Computed values

1. Ba3Hf3Al2 (P-4m2), at 3 GPa: SCAN DOS near EF (about ±0.2 eV) 1.118 states/eV per atom
2. beta-copper tetraiodomercurate (I-42m): PBEsol calculated bandgap 0.60 eV [experiment: Cu2HgI4 (I-42m): band gap = 1.96 eV (film, optical measurement)]
3. ordered W0.5Mo0.5Se2 (P-6m2), +1.6% biaxial strain parallel to (0001), zero out-of-plane strain: PBE+D3(BJ) effective mass of electrons 0.55 mₑ
4. ErNdFe12P7 (P-6): PBE E_f -0.70 eV per atom
5. Ag5Pb2O6 (P-31m): LDA V/N 14.7 Å³ per atom [experiment: volume = 15.03 Å³/atom (diffraction)]
6. wurtzite cadmium monosulfide (P6_3mc), biaxial ε∥ = +1.6%, (0001) plane: HSE06 calculated smallest valence-to-conduction band gap at the same k-point 1.873 eV [experiment: unstrained CdS (wurtzite, P63mc): band gap = 2.5 eV]
7. filled skutterudite LaFe4P12, +2.25% biaxial strain parallel to (001), zero out-of-plane strain: MACE-MPA-0 (machine-learned potential) ΔE vs. the undeformed cell 18.02 meV/atom, half-trace of the in-plane stress tensor (compression negative) 8.582 GPa
8. TaNbPt6 (P4/mmm): PET-OMat-S (machine-learned potential) E_f -0.56 eV per atom
9. PbTi2GeO6 (P4mm): rev-vdW-DF2 directionally averaged hole effective mass (harmonic mean) 0.603 mₑ
10. beta-gallium monoselenide: LDA V/N 23.9 Å³ per atom [experiment: volume = 24.13 Å³/atom (diffraction)]
11. Sr7CaTi8O24 (Pm-3m): PBE lattice parameter a 7.869 angstrom, mass per unit volume 4.841 g cm⁻³, average nearest-neighbor distance 2.128 angstrom, min. Sr–1NN distance 2.773 angstrom, longest Sr bond length in the first coordination shell 2.803 angstrom
12. L12 TiPt3, biaxial ε∥ = +0.5%, (110) plane: PBEsol mass per unit volume 17.64 g cm⁻³, average nearest-neighbor distance 2.746 angstrom, min. Ti–1NN distance 2.746 angstrom, longest Ti bond length in the first coordination shell 2.770 angstrom, out-of-plane strain ε⊥ for the (110) orientation -0.370 %
13. divanadium nitride (P-3m1): PBE lowest ω_opt(Γ) (< 0 if imaginary) 219.9 cm-1
14. Cs2SnBr3I3 (Fmm2), biaxial ε∥ = -1.2%, (100) plane: r2SCAN calculated smallest valence-to-conduction band gap at the same k-point 0.856 eV [experiment: unstrained Cs2SnBr3I3 (cubic, Fm-3m): band gap = 1.43 eV]
15. Pt5B (I4/mmm): PET-OMat-S (machine-learned potential) E_f -0.03 eV per atom
16. W2TeO9 (P4/mmm), biaxial ε∥ = -2%, (001) plane: PET-OMAD-S (machine-learned potential) V/N 13.6 Å³ per atom
17. B2 TiCu, relaxed from the CsCl structure type: PBE E_f -0.06 eV per atom [experiment: TiCu (P4/nmm): formation enthalpy = -19.2 kJ/mol, or -0.0995 eV/atom (powder, high-temperature calorimetry)]
18. gamma-titanium monohydride (P4_2/mmc): PET-MAD-S 1.6 (machine-learned potential) V/N 9.9 Å³ per atom
19. cubic strontium titanium trioxide (Pm-3m): LDA Poisson's ratio νH in the Hill approximation 0.236, polycrystalline longitudinal elastic wave velocity vl 8.398 km s⁻¹, transverse elastic wave velocity in the polycrystal 4.938 km s⁻¹, Debye temperature from elastic wave velocities 721.2 K [experiment: Poisson's ratio = 0.23, longitudinal speed of sound = 8.03 km/s (perovskite, isotropic aggregate value), transverse speed of sound = 4.78 km/s (perovskite structure, polycrystal), Debye temperature = 433 K (oxygen-deficient, n-type)]
20. carborundum (P6_3/mmc): PBE+D3(BJ) calculated bandgap 0.00 eV [experiment: SiC (4H, P63mc): band gap = 3.2 eV (indirect)]
21. NbS2Cl2 (C2/m): r2SCAN+D3(BJ) min. S–1NN distance 2.000 angstrom, longest S bond length in the first coordination shell 2.000 angstrom
22. Ti2W2CN (I-4m2): PET-OMat-S (machine-learned potential) V/N 12.7 Å³ per atom
23. LaCoO2Se (Pmm2): PBEsol V/N 15.5 Å³ per atom
24. ordered Ga0.5Al0.5N (Pm): PET-MAD-S 1.6 (machine-learned potential) V/N 10.9 Å³ per atom